First-principles data

HoLiS2 (R-3m) by GGA-PBE (remark: 4f levels left out) → computed minimum vertical gap between the valence and conduction bands 3.00 eV
Cl3TlV (P6_3/mmc) by HSE → computed minimum vertical gap between the valence and conduction bands 3.55 eV
β-AgAlO2 by HSE → computed minimum vertical gap between the valence and conduction bands 2.64 eV
Cs2RuPbH6 (Fm-3m) by HSE → computed minimum vertical gap between the valence and conduction bands 1.61 eV
Ti2FeNiSb2 (P-4m2) by HSE → computed minimum vertical gap between the valence and conduction bands 1.19 eV
BaCO3 (P4bm) by HSE → computed minimum vertical gap between the valence and conduction bands 5.45 eV, volumetric mass density 4.73 g/cm3 [experimental value: BaCO3 (witherite, Pnma): density 4.308 g/cm³ (299 K, X-ray cell volume)]
HfLi2N2 (Pmma) by HSE → computed minimum vertical gap between the valence and conduction bands 3.24 eV
Cs2AgCuCl6 (I4/mmm) by HSE → computed minimum vertical gap between the valence and conduction bands 0.91 eV, volumetric mass density 3.66 g/cm3, signed distance to the hull of all other phases (positive above) 33 meV/atom
Cl5FeTl2 (Cmcm) by r2SCAN+U+rVV10 → computed minimum vertical gap between the valence and conduction bands 1.89 eV
O2V (P2_1/c) by r2SCAN+U → computed minimum vertical gap between the valence and conduction bands 0.64 eV
Na2AuSb (Cmcm) by HSE → computed minimum vertical gap between the valence and conduction bands 0.72 eV, computed E_gap with SO coupling 0.53 eV
Br6Mg2Zr (P3m1) by HSE → computed minimum vertical gap between the valence and conduction bands 1.76 eV
ClF5I2Si (Cm) by r2SCAN+D4 → computed minimum vertical gap between the valence and conduction bands 1.87 eV
Cr2O5 (C2/m) by r2SCAN+U → computed minimum vertical gap between the valence and conduction bands 1.72 eV
F3NaPb (Cmcm) by HSE → computed minimum vertical gap between the valence and conduction bands 5.17 eV
H7P3Si4 (P31m) by HSE → computed minimum vertical gap between the valence and conduction bands 3.88 eV
Cl4Cu2Pd (C2) by HSEsol → computed minimum vertical gap between the valence and conduction bands 1.47 eV, volumetric mass density 3.93 g/cm3, signed distance to the hull of all other phases (positive above) 61 meV/atom
Fe2NNaO2 (Cc) by r²SCAN → computed minimum vertical gap between the valence and conduction bands 1.51 eV
BeCu2S4Ti (P-42m) by r2SCAN+rVV10 → computed minimum vertical gap between the valence and conduction bands 1.56 eV
K2Ti2O5 (C2/m) by HSE → computed minimum vertical gap between the valence and conduction bands 5.06 eV
monoclinic perovskite BiMnO3 (C2/c) by r2SCAN+U → computed minimum vertical gap between the valence and conduction bands 0.29 eV [experimental value: band gap 0.9 eV (monoclinic distorted perovskite, powder, soft X-ray emission and absorption)]
Ca4LaSbTe4 (I4/m) by HSE → computed minimum vertical gap between the valence and conduction bands 1.38 eV
CsLu5Se8 (C2/m) by HSE → computed minimum vertical gap between the valence and conduction bands 2.19 eV
chalcostibite-type CuSbSe2 by HSE → computed minimum vertical gap between the valence and conduction bands 1.07 eV
AgSeTl (P2_13) by HSE → computed minimum vertical gap between the valence and conduction bands 1.93 eV
F6NiPb (R-3) by r2SCAN+U → computed minimum vertical gap between the valence and conduction bands 2.29 eV
DyHO (Pnma) by HSE (remark: 4f levels left out) → computed minimum vertical gap between the valence and conduction bands 4.71 eV
LaLuO6W (P2_1) by HSE → computed minimum vertical gap between the valence and conduction bands 4.33 eV
Cs2AuBr (P4/mmm) by HSE → computed minimum vertical gap between the valence and conduction bands 3.20 eV
NaMgAlF6 (P321) by PBE0 → computed minimum vertical gap between the valence and conduction bands 10.36 eV, volumetric mass density 3.10 g/cm3, signed distance to the hull of all other phases (positive above) 25 meV/atom
Cl3NbSe (P2/c) by HSE → computed minimum vertical gap between the valence and conduction bands 1.94 eV
ILuO (R-3m) by HSE → computed minimum vertical gap between the valence and conduction bands 3.05 eV, volumetric mass density 7.27 g/cm3, signed distance to the hull of all other phases (positive above) 74 meV/atom